First-principles data

| Crystal | Symmetry | Case | lab value | Theory | Volume [Å³/atom] |
|---|---|---|---|---|---|
| Cd8S5Se3 | P3m1 | - | - | Stillinger-Weber (force field) | 25.9 |
| CuZnO2 | P3m1 | - | - | GGA-PBEsol | 11.5 |
| B3 magnesium sulfide | - | - | MgS (Fm-3m): volume = 17.61 Å³/atom (diffraction) | GGA-PBE | 23.1 |
| ordered W0.75Mo0.25O3 | P4 | under uniaxial strain of -1% in the [001] direction | - | GGA-PBEsol | 13.4 |
| MgGe2SiO5 | P3m1 | under 0.5 GPa | - | r2SCAN+rVV10 | 12.7 |
| Sn3SiGe2 | Imm2 | -1% biaxial strain in the (001) plane | - | GGA-PBE | 29.1 |
| germanium nitride (Ge3N4) | P31c | under uniaxial strain of +3.6% in the [0001] direction | - | SevenNet-0 (machine-learned potential) | 13.0 |
| MnCrB7C | Pm | - | - | MACE-MPA-0 (machine-learned potential) | 7.3 |